monoclinic Ga₂S₃ by r²SCAN (remark: without LO-TO splitting) => highest-frequency Γ mode without LO–TO splitting 405 cm^-1 [experiment: highest zone-centre phonon 411 cm⁻¹ (powder, infrared spectroscopy)]
Ca6Bi3Br2Cl (P31m) by r²SCAN (remark: doubtful) => directionally averaged hole effective mass (harmonic mean) 0.703 m_0
tetragonal Pt₉FeMn₂ (#123) by SevenNet-0 (machine-learned potential) => elastic stiffness coefficient c44 57.42 GPa
monoclinic Ga₂NAs (#8), +0.5% biaxial strain in the (001) plane by DFT-LDA => density of states within about 0.4 eV of the Fermi energy 0.071 states/eV per atom
trigonal Ga₃InSe₃S (#156) by r2SCAN+rVV10 => cell volume per atom 25.0 Å3/atom
TaNbC2 (Cm), +1% uniaxial strain along [001] by GGA-PBEsol => distance from carbon to the furthest atom in its first coordination sphere 2.247 Å, mean transverse normal strain -0.252 %
cubic BSb (#216) by GGA-PBEsol => conduction-band effective mass 0.32 m_0
tetragonal CaPd₅Se (#123) by GGA-PBEsol => density of states within about 0.2 eV of the Fermi energy 0.360 states/eV per atom
cubic Ti₂SrBaO₆ (#225), -1.5% biaxial strain in the (111) plane by GGA-PBEsol => calculated E_gap 1.80 eV [experiment: Ba0.5Sr0.5TiO3 (alloy, Pm-3m): optical gap 3.2 eV (film, spin-coated at 8000 rpm on Si, annealed at 850 C, Tauc plot from reflectance)]
WS2, sheet by HSE => E_vac − E_VBM 6.08 eV
tetragonal Ti₂CaBaO₆ (#123), +4.5% biaxial strain in the (110) plane by r²SCAN => strain along the (110) plane normal -2.530 %
orthorhombic Ga₂WB₂ (#44) by GGA-PBEsol => volumetric mass density 9.290 g/cm³, mean NN distance 2.035 Å, a 3.204 Å, b-axis length 6.964 Å, lattice parameter c 5.526 Å, Ga-site bond length averaged over the 7 nearest neighbours 2.425 Å